Computed values

At the CAM-B3LYP level, rhombohedral ordered Hg0.25Zn0.75Se (space group #160) shows a volume of 24.7 Å³/atom.
According to DFT (r2SCAN), cubic Mn2CoGe (space group #216) (-1% biaxial strain in the (001) plane) (remark: doubtful: the run may have ended in a false, metastable or unconverged electronic or spin state) has a volume of 13.2 Å³/atom.
According to DFT (PBEsol), Ti (space group Fddd) has a volume of 16.5 Å³/atom. Experiment gives Ti (P63/mmc) a volume of 17.66 Å³/atom (diffraction).
According to DFT (PBEsol), monoclinic CsTlIn2I4 (space group #10) has a volume of 43.7 Å³/atom.
According to DFT (PBEsol), tetragonal CaHfN2 (space group #122) has a volume of 16.1 Å³/atom.
According to DFT (r2SCAN), rhombohedral BaPtF (space group #166) has a volume of 23.1 Å³/atom.
According to HSE12s, chalcopyrite ZnSiP2 (space group I-42d) (-3% uniaxial strain along [110]) has a volume of 18.8 Å³/atom.
According to DFT (PBEsol), tetragonal La2Pd2PBiO2 (space group #99) has a volume of 19.1 Å³/atom.
At the DFT (PBEsol) level, NbIrAl2 (space group P4/mmm) shows a volume of 14.9 Å³/atom.
According to DFT (r2SCAN), tetragonal Hf2PdAu3 (space group #99) has a volume of 17.9 Å³/atom.
According to hybrid DFT (HSE06), tetragonal Zr2TiAu (space group #123) has a volume of 20.0 Å³/atom.
According to LAK, tetragonal YNiInSi2 (space group #119) has a volume of 18.1 Å³/atom.
According to DFT (r2SCAN), InSn (space group P63/mmc) has a volume of 29.0 Å³/atom.
According to AM05, monoclinic ordered In0.2Al0.8Sb (space group #8) has a volume of 30.5 Å³/atom.
At the DFT (PBEsol) level, trigonal SnGe5 (space group #156) (at 4.5 GPa) shows a volume of 23.3 Å³/atom.
At the DFT (r2SCAN) level, ScZrGe2As2 (space group P4mm) shows a volume of 19.1 Å³/atom.